DFT results

TiLi2Al (No. 225) by DFT-LDA => average volume per atom 14 Å^3/atom
lanthanum orthoniobate (No. 13), same cell size and shape as YNbO4 by DFT (PBE) => calculated Eg 3.5 eV; vs lab value: unstrained LaNbO4 (monoclinic fergusonite, C2/c): band gap = 4.35 eV (powder, UV-vis diffuse reflectance)
RhCoPt2 (No. 12), ε_[001] = +2%, uniaxial by DFT (PBEsol) => unit-cell edge length a 8.848 Å, lattice constant b 2.678 Å, c 4.754 Å, calculated density 16.54 g/cm^3, mean distance to the closest neighbouring atom 2.656 Å, d_min(Pt–first shell) 2.650 Å
TiTaMo6 (No. 123), ε_[100] = +2%, uniaxial by SevenNet-l3i5 (machine-learned potential) => total energy per atom referenced to zero strain 2.492 meV per atom, σ (uniaxial, tension positive) 2.450 GPa
D022 titanium trialuminide (No. 139) by PW91 => density of states N(E) averaged over approximately EF ± 0.2 eV 0.444 states/eV per atom, Fermi-surface average of vF 4.561 10⁵ m/s
Tl2CdSe2O6 (No. 166) by revPBE (remark: doubtful: it includes the strain energy of another functional's geometry) => formation energy from the elements -0.8 eV per atom
Nb3Cr2N5 (No. 12), +2.4% isotropic strain within the (100) plane by DFT (PBE) => average volume per atom 10 Å^3/atom
Zn3SeTe2 (No. 21) by PET-OMat-S (machine-learned potential) (remark: without LO-TO splitting) => highest-frequency Γ mode without LO–TO splitting 193 cm^-1